First-principles data

| Compound | Symmetry | Case | Functional | Remark | Result | experiment |
|---|---|---|---|---|---|---|
| Mg2SeTe | R3m, no. 160 | - | LDA | - | theoretical direct band gap 1.544 eV | - |
| CaTiO3 | P4mm | on the lattice of PbTiO3 | MACE-MPA-0+D3(BJ) (machine-learned potential) | without LO-TO splitting | maximum zone-center phonon frequency (no LO-TO splitting) 723 1/cm | - |
| MnCl2 (manganous chloride) | P-3m1, no. 164 | - | rev-vdW-DF2 | not the ground state; without LO-TO splitting | maximum zone-center phonon frequency (no LO-TO splitting) 247 1/cm | MnCl2 (R-3m): highest zone-centre phonon 234.5 cm⁻¹ (298 K, A1g mode, Raman) |
| Ta2Nb2VN5 | Imm2, no. 44 | - | PBE | doubtful: it includes the strain energy of another functional's geometry | E_f -0.95 eV atom⁻¹ | - |
| PbS (lead monosulfide) | P6_3/mmc, no. 194 | - | PBE | - | V/N 33.6 Å³ per atom | PbS (Fm-3m): volume 25.98 Å³/atom (200 K, diffraction) |
| GeSn2N4 | P2_1/m, no. 11 | under an applied pressure of 5 GPa | PBE0@PBE | - | theoretical direct band gap 2.771 eV | - |
| BaAl2TiO6 | P4/mmm, no. 123 | at the lattice parameters of BaAl2HfO6 | r2SCAN | - | electron band mass 1.06 mₑ | - |
| rutile germanium(IV) oxide | - | - | PBE | doubtful | relative energy vs. the C2/c polymorph -20.06 meV per atom | - |
| PbSnC2 | P-4m2 | - | optB88-vdW | - | E_f 1.07 eV atom⁻¹ | - |
| Cu2InGaO4 | P-3m1, no. 164 | biaxially strained by +1.2% in the (0001) plane | PBE+D4 | - | total energy per atom referenced to zero strain 2.097 meV per atom; average of the two in-plane principal stresses (tension taken as positive) 2.466 GPa | - |
| B2 ZnRh | - | - | PET-OMat-S (machine-learned potential) | - | Hill-averaged shear modulus G_H 68.64 GPa; VRH-averaged elastic modulus E 180.9 GPa; elastic modulus C11 221.3 GPa; elastic modulus C12 137.8 GPa; elastic modulus C44 95.76 GPa; Poisson's ratio ν_H in the Hill approximation 0.318 | - |
| BaZrO2 | R3m | -2% uniaxial strain along [0001] | rev-vdW-DF2 | - | V/N 20.5 Å³ per atom | - |
| WTiCN | P2/m, no. 10 | - | PBEsol | - | theoretical E_gap 0.00 eV | - |
| Pb3ZrTi2O9 | Cmm2, no. 35 | - | MACE-MPA-0 (machine-learned potential) | - | minimum optical phonon frequency ω_min at the Γ point (imaginary modes negative) 52.23 1/cm | - |
| TiNbNi2Si4 | P2/m, no. 10 | - | PBEsol | doubtful: it includes the strain energy of another functional's geometry | E_f -0.53 eV atom⁻¹ | - |
| ilmenite-type manganese metastannate | - | - | PBEsol | - | V/N 12.0 Å³ per atom | volume 12.02 Å³/atom (diffraction) |
| Pt4GeSi3 | Pm, no. 6 | under uniaxial strain of +1% in the [100] direction | PBEsol | - | largest Ge–ligand distance in the first coordination shell 2.921 Å; average transverse strain -0.336 % | - |
| Sr2ZrTiO6 | P4/mmm, no. 123 | - | SevenNet-l3i5 (machine-learned potential) | - | E_f -3.15 eV atom⁻¹ | - |
| Al2PAs | Pm | +0.8% uniaxial strain along [010] | HSE06@PBE | - | theoretical direct band gap 2.046 eV | - |
| PbZrO3 (lead(II) zirconate) | P4mm, no. 99 | biaxially strained by +2.4% in the (100) plane | PBEsol | - | electron band mass 0.34 mₑ | - |
| BaSrTi2O6 (BST 50/50) | I4mm, no. 107 | - | PBEsol | - | E − E(Pmm2 ordering) 6.891 meV per atom | - |
| TiMoSe4 | P-6m2 | +2% uniaxial strain along [0001] | PBE | doubtful | DOS near E_F (about ±0.2 eV) 0.205 states/eV per atom | - |
| MgCdIn4Te8 | F-43m, no. 216 | - | PET-OMAD-S (machine-learned potential) | - | bulk modulus B_0 42 GPa | - |
| Al2B3N5 | Cm, no. 8 | - | MACE-MPA-0 (machine-learned potential) | - | E_f -1.10 eV atom⁻¹ | - |
| 2H delafossite copper indium oxide | - | - | PBE | - | theoretical direct band gap 0.586 eV | - |
| GeNiSi | F-43m, no. 216 | - | MACE-MPA-0 (machine-learned potential) | - | bulk modulus B_0 127 GPa | - |
| CuI (copper monoiodide) | P4/nmm, no. 129 | uniaxially strained by +2% along [110], zero transverse strain | PBE+D3(BJ) | - | nearest-neighbor distance averaged over all atoms 2.664 Å; d_min(I–first shell) 2.664 Å; largest I–ligand distance in the first coordination shell 2.664 Å | - |
| HgTe | F-43m | - | PET-MAD-S 1.6 (machine-learned potential) | - | bulk modulus B_0 38 GPa | bulk modulus 43.7 GPa (single crystal, 290 K, from measured single-crystal stiffnesses) |
| In3GaN4 | P63mc | +1% biaxial strain in the (10-10) plane | GFN1-xTB (tight binding) | - | total energy per atom referenced to zero strain 1.435 meV per atom; average of the two in-plane principal stresses (tension taken as positive) 1.417 GPa | - |
| VWSe4 | - | free-standing 2D crystal, biaxial strain ε_∥ = +1% | vdW-DF-cx | - | E_vac − E_F 5.51 eV | - |
| ScCrH2 | Pmmm | +2% uniaxial strain along [001], other dimensions held | MACE-MPA-0 (machine-learned potential) | without LO-TO splitting | maximum zone-center phonon frequency (no LO-TO splitting) 1317 1/cm | - |
| SnPbZr2O6 | P4/mmm, no. 123 | - | PBE | - | bulk modulus B_0 157 GPa | - |